Compound	Symmetry	System	Theory	Remark	Result	measured
10^20.7 cm⁻³ Nb-doped WS2 from growth at 1100 °C and anion share 0.7	-	-	VASP (PBEsol)	in holes, at the solubility limit	common logarithm of the doping limit per cubic centimetre 20.87	-
NdThAl4	#191	-	DFT (r2SCAN)	-	mean atomic volume 23.7 Å³/atom	-
PrNiHgH2	P63/mmc	(11-20) surface, no spin	DFT (r2SCAN)	-	γ_surf 1.06 J/m²	-
BeSiN2 (beryllium silicon nitride)	#33	-	DFT (r2SCAN)	-	heat of formation -1.37 eV/atom	-
InAlS3	#9	-	DFT (r2SCAN)	-	crystal density 3.34 g cm⁻³; decomposition energy ΔE_d (compound minus competing phases) -8 meV/atom; cohesive energy 3.98 eV/atom	-
magnesium-doped c-GaN with a doping level of 10^16.5 cm⁻³, grown in 10^−1 bar of hydrogen at 1200 °C (anion share 1) and post-annealed at 900 °C	-	-	HSE (33% exact exchange)	hydrogen from H2 or its compound with the anion, whichever gives it the lower chemical potential	acceptor transition level relative to the VBM 0.351 eV	-
TiN/HfO2/SiO2 MOS structure (t_HfO2 = 2.8 nm, t_SiO2 = 0.7 nm) containing 3 oxygen-plane and 4 contact-plane vacancies plus 4 second-plane C	-	-	VASP (PBE)	-	Vth 0.589 V; log₁₀ of the gate dielectric leakage -10.4 A/cm²; sheet carrier concentration in the channel 1.23 10¹²/cm²; effective work function of the gate electrode (Φ_m,eff) 4.81 eV	-
Ac2O3 (actinium(III) oxide)	#164	-	DFT (r2SCAN)	-	mean atomic volume 18.3 Å³/atom	volume = 18.16 Å³/atom (diffraction)